Computed values

compound; space group; case; experiment; functional; remark; result
zinc-blende MgO; -; -; MgO (Fm-3m): volume = 9.35 Å³/atom (300 K, diffraction); RPBE; -; mean atomic volume 12.6 A^3/atom
PbSnO2; P4mm; two-dimensional (2D) nanosheet, 1-layer; -; rev-vdW-DF2; -; theoretical band gap Eg 2.40 eV
TiFe; Pm-3m; -; band gap = 0 eV (CsCl type, a metal, no gap); r2SCAN+rVV10; -; theoretical band gap Eg 0.00 eV
SnPtS4; P2/m; -; -; PBE+D3(BJ); -; mean layer spacing 5.298 Å
HfZrO4; P21/m; (010) surface, 7.1 Å film; -; GGA-PBE; doubtful: it includes the strain energy of another functional's geometry; surface energy γ 0.93 J m-2
SnPb2SiGe4; Amm2; neutral Pb-on-Si antisite, 32-atom cell; -; r2SCAN meta-GGA; -; density of states within about 0.4 eV of the Fermi energy 0.118 states/eV per atom
Na4Mg4Sb3P; Cm; -; -; BLYP; -; theoretical band gap Eg 0.63 eV
2H-SnS2; -; two-dimensional (2D) nanosheet, thickness of 3 layers; SnS2 (P-3m1): ionisation energy = 6.44 eV (single crystal, 300 K, slight surface contamination, possible band bending, XPS); optB86b-vdW; -; VBM depth below vacuum 6.80 eV
MgZnSn2O6; R3; neutral Sn vacancy (site 2 of 2), 40-atom cell; -; GGA-PBE; -; "theoretical largest energy gap near the Fermi level 1.388 eV; theoretical electronic gap between occupied and empty levels 0.000 eV"
trigonal SbI3; -; two-dimensional (2D) nanosheet, thickness of 3 layers; -; DFT-LDA; doubtful: the result may have an error that comes from the set-up or the analysis; effective mass of electrons 0.35 m0
Cd2Zn3S3Te2; R3m; -; -; PBE0@PBE; -; "theoretical largest energy gap near the Fermi level 2.012 eV; theoretical electronic gap between occupied and empty levels 2.012 eV"
Li2CuSn; F-43m; -; -; WC; -; density of states within about 0.4 eV of the Fermi energy 0.259 states/eV per atom
Ag2In2AsBr; Pmn21; -; -; GGA-PBEsol; -; theoretical electronic gap between occupied and empty levels 0.000 eV
SrI2 (100) surface; Pnma; 6.3 Å thick layer; -; HSE06@PBE; -; theoretical minimum direct band gap 4.912 eV
In2PSb; R3m; S substituting for P, 1 in 7; -; GGA-PBEsol; doubtful: it includes the strain energy of another functional's geometry; substitution energy E_sub -0.26 eV
Ge7Si5; Cm; -; -; GGA-PBE; -; "theoretical largest energy gap near the Fermi level 0.525 eV; theoretical electronic gap between occupied and empty levels 0.525 eV"